Calculated properties

| formula | symmetry | system | functional | mean atomic volume [Å3/atom] | measured |
|---|---|---|---|---|---|
| Li2Si2O5 | #37 | under biaxial strain of +1% in the (001) plane | PET-MAD-S 1.6 (machine-learned potential) | 11.4 | unstrained Li2Si2O5 (Ccc2): volume = 11.23 Å³/atom (293 K, diffraction) |
| CdZnSSe | #25 | uniaxially strained by +2.4% along [010] | CHGNet 0.3.0 (machine-learned potential) | 24.8 | - |
| Co-Ag-Al compound CoAg2Al | #156 | pressure: 10 GPa | EAM (force field) | 14.4 | - |
| Ge2ScSb3Se8 | #21 | - | DFT-PBEsol | 24.7 | - |
| yttrium scandium indium nitride (YSc4InN6) | #8 | under biaxial strain of -1% in the (100) plane | PET-OMAD-S (machine-learned potential) | 11.7 | - |
| Zr3N2O3 | Cmc21 | +0.75% biaxial strain in the (001) plane | MACE-MPA-0 (machine-learned potential) | 14.9 | - |
| barium hafnium oxide (BaHf2O5) | #12 | uniaxially strained by +0.75% along [010] | DFT-PBEsol | 14.7 | - |
| Ge | - | - | DFT-PBE | 24.0 | volume = 22.63 Å³/atom (diffraction) |
| PbSnSSe | #187 | pressure: 1 GPa | r²SCAN+rVV10 | 33.4 | - |
| lead hafnium tin oxide (Pb2HfSnO6) | #99 | ordered P4mm structure with 33% unlike-atom pairs | DFT-r2SCAN | 14.0 | - |
| Au-In compound AuIn4 | #68 | - | MACE-MPA-0 (machine-learned potential) | 25.7 | - |
| Al2PAs | P3m1 | - | GFN1-xTB (tight binding) | 21.4 | - |
| Li2HOCl | Pnma | +2.4% biaxial strain in the (001) plane | DFT-PBEsol | 14.8 | - |
| Ge4SSe2Te | Pm | +1.5% uniaxial strain along [100] | rev-vdW-DF2 | 24.4 | - |
| tantalum niobium phosphide (TaNbP2) | #7 | ordered Pc structure with 75% unlike-atom pairs | PET-OMAD-S (machine-learned potential) | 15.5 | - |
| Ge3Si | #8 | under biaxial strain of +1.5% in the (001) plane | DFT-PBEsol | 22.6 | - |
| delta-WN | P-6m2 | - | DFT-PBE | 10.4 | volume = 10.23 Å³/atom (diffraction) |
| β-cristobalite SiO2 | #227 | under biaxial strain of +0.5% in the (111) plane | Tersoff (force field) | 18.3 | unstrained SiO2 (Fd-3m): volume = 15.04 Å³/atom (diffraction) |
| SiCO4 | C2221 | at 5 GPa | DFT-PBE | 9.8 | - |
| Au2Ga | I4/mmm | - | DFT-PBEsol | 16.6 | Au2Ga (Cmc21): volume = 16.81 Å³/atom (diffraction) |
| tungsten carbide (W3C) | #62 | - | DFT-r2SCAN | 13.1 | - |
| titanium cobalt silicide (TiCoSi) | #62 | - | PET-MAD-S 1.6 (machine-learned potential) | 12.8 | - |
| WMoS3Se | #156 | under biaxial strain of +3% in the (0001) plane | MACE-MPA-0+D3(BJ) (machine-learned potential) | 19.2 | - |
| bismuth niobium oxide (BiNbO4) | #52 | - | SevenNet-l3i5 (machine-learned potential) | 14.7 | volume = 13.83 Å³/atom (diffraction) |